Computed values

Formula & Space group & measured & Method & Cell volume per atom [Å³ per atom] \\
\hline
Ni3S2 & R32 & volume 13.60 Å³/atom (diffraction) & PBEsol & 13 \\